DFT results

monoclinic Ca3Pd7Si4 (C2/m, No. 12) was studied in r2SCAN meta-GGA, where its bulk modulus equals 113 GPa.
tetragonal HfPd7P2 (I4/mmm, No. 139) was studied in r2SCAN meta-GGA, where its bulk modulus equals 181 GPa.
tetragonal NbPd4Pt4 (I4/mmm, No. 139) was studied in r2SCAN meta-GGA, where its bulk modulus equals 228 GPa.
lithiotantite (LiTa3O8) was studied in r2SCAN meta-GGA, where its bulk modulus equals 120 GPa.
monoclinic Ti3Nb2C5 (C2/m, No. 12) was studied in r2SCAN meta-GGA, where its bulk modulus equals 282 GPa.
Within r2SCAN+rVV10, orthorhombic Y2Ni2Sn (Immm, No. 71) is found to have a bulk modulus of 100 GPa.
Within r2SCAN meta-GGA, orthorhombic Zr2TiN (Immm, No. 71) is found to have a bulk modulus of 148 GPa.
AgHg2InSe4 (Cm) was studied in r2SCAN meta-GGA, where its bulk modulus equals 45 GPa.
Within r2SCAN meta-GGA, orthorhombic K2MnO4 (dipotassium manganate) (Pnma, No. 62) is found to have a bulk modulus of 31 GPa.
hexagonal VAs (vanadium monoarsenide) (P63/mmc, No. 194) was studied in r2SCAN+rVV10, where its bulk modulus equals 112 GPa.
YB6 (Pm-3m) was studied in r2SCAN meta-GGA, where its bulk modulus equals 180 GPa. When it is measured, the bulk modulus is 165.9 GPa (cubic CaB6-type, 300 K, synchrotron X-ray diffraction in diamond anvil cell).
monoclinic ZrNF (zirconium nitride fluoride) (P21/c, No. 14) was studied in r2SCAN meta-GGA, where its bulk modulus equals 162 GPa.
monoclinic Nb2Se2S (P21/m, No. 11) was studied in r2SCAN+D4, where its bulk modulus equals 83 GPa.
Within r2SCAN meta-GGA, C15 NpNi2 is found to have a bulk modulus of 131 GPa.
trigonal Pr2CuGa3 (P3m1, No. 156) was studied in r2SCAN meta-GGA, where its bulk modulus equals 65 GPa.
Within r2SCAN meta-GGA, cubic TlZnF3 (Pm-3m, No. 221) is found to have a bulk modulus of 87 GPa.